DFT results

At the DFT-LDA level, CuPt-ordered InGaP$_2$ (+2% biaxial (0001) strain at constant perpendicular cell length) (remark: without LO-TO splitting) shows a highest zone-center phonon frequency of 347 cm⁻¹. In the lab, unstrained InGaP2 (alloy, F-43m) shows a highest zone-centre phonon of 372 cm⁻¹ (infrared transmission).

According to GGA-PBE, rhombohedral GeSi$_6$C$_7$ [R3m] (under uniaxial strain of -0.5% in the [11$\bar{2}$0] direction) has a computed band gap of 1.65 eV.

According to DFT-LDA, an atomically thin sheet of BiSb$_3$S$_6$ (uniaxially strained in-plane by +1%, normal to a shortest lattice vector) (remark: doubtful) has an electron affinity of 3.89 eV.

At the WC level, an atomically thin sheet of TiSnSe$_4$ (remark: doubtful) shows a density of states within about 0.2 eV of the Fermi level of 0.236 states/eV per atom.